Simulation summary

Q: What does PBEsol give for the (112̄0) Co₃FeNi₂ surface (space group P3m1) (film thickness 6.1 Å)?
A: The theoretical band-gap energy is 0.00 eV.

Q: What does HSE06 give for Na3GaI4 (space group I4/mmm)?
A: The theoretical band-gap energy is 2.76 eV.

Task: estimate the HISS result for CrTi2MoN4 (space group P3m1).
Answer: theoretical band-gap energy 0.00 eV

Q: What does HISS give for Ru5Rh (space group R32)?
A: The theoretical band-gap energy is 0.00 eV.

Task: estimate the r2SCAN0 result for AsNbO₈Yb₂ (space group I4̄m2) (remark: 4f levels left out).
Answer: theoretical band-gap energy 7.10 eV

Task: estimate the PBEsol+SOC result for Ga8Al3 (space group C2/m).
Answer: theoretical band-gap energy 0.00 eV

Task: estimate the HSE06 result for Ta₄W (space group I4/m).
Answer: theoretical band-gap energy 0.00 eV

Task: estimate the r2SCAN+rVV10 result for IrMn₂PtSn₂ (space group P4̄m2).
Answer: theoretical band-gap energy 0.00 eV

Task: estimate the HSE06 result for BaO₈Pb₃V₂ (space group Amm2) (remark: doubtful: the cells may differ in a second way, such as a distortion that only some of them made, so their differences needn't come from the stated change).
Answer: theoretical band-gap energy 1.92 eV

Q: What does HSE06 give for NaCl-type SbTm?
A: The theoretical band-gap energy is 0.00 eV.

Q: What does MS0 give for a (100) surface slab of AsCuSe₂ (about 8 Å thick, orientation given in the ordered crystal's axes, with antimony in place of the outermost arsenic)?
A: The theoretical band-gap energy is 0.44 eV.

Q: What does PBEsol give for the (112̄0) FrH₃K₂ surface (space group P3̄m1) (film thickness 8.3 Å)?
A: The theoretical band-gap energy is 2.26 eV.

Task: estimate the mBEEF result for the (110) surface of FrK2As (space group Fm-3m) (5.9 Å film) (remark: doubtful: the gap is so narrow that the bands may be crossed or inverted).
Answer: theoretical band-gap energy 0.13 eV

Task: estimate the HSE06 result for Cu₂GeSeTe₂ (space group Cm).
Answer: theoretical band-gap energy 0.00 eV

Q: What does r2SCAN+rVV10 give for AgBaSe₃Y (space group Cmcm)?
A: The theoretical band-gap energy is 1.61 eV.

Q: What does LDA give for the (1 0 0) Co₂Sc₂Si surface (space group C2/c) (film thickness 12.7 Å)?
A: The theoretical band-gap energy is 0.00 eV.

Q: What does BEEF-vdW give for the (1 0 0) Ge₂LaRhZn surface (space group I4̄m2) (film thickness 8.3 Å)?
A: The theoretical band-gap energy is 0.00 eV.

Task: estimate the PBEsol result for BeMg₂S₂Se (space group I4mm).
Answer: theoretical band-gap energy 1.81 eV

Q: What does PBEsol give for the (0 0 1) BBi₂Sc₄ surface (space group I4/mmm) (film thickness 22.4 Å)?
A: The theoretical band-gap energy is 0.00 eV.

Task: estimate the HSE12s result for the (101̄1) SSc₄ surface (space group R3̄m) (film thickness 11.7 Å).
Answer: theoretical band-gap energy 0.00 eV

Task: estimate the r2SCAN result for GeRhTa (space group Pnma).
Answer: theoretical band-gap energy 0.00 eV

Experimentally, bulk AlSb (F-43m) has a band gap of 1.68 eV (27 K).
Task: estimate the HSE06 result for the (100) surface of AlSb (space group P42/mnm) (7.5 Å film).
Answer: theoretical band-gap energy 0.45 eV

Q: What does LDA give for the (100) surface of FeCoPt2 (space group I4/mmm) (9.4 Å film)?
A: The theoretical band-gap energy is 0.00 eV.

Q: What does LDA give for the (112̄0) Cl₃Li₆N surface (space group P3̄m1) (film thickness 5.4 Å)?
A: The theoretical band-gap energy is 1.70 eV.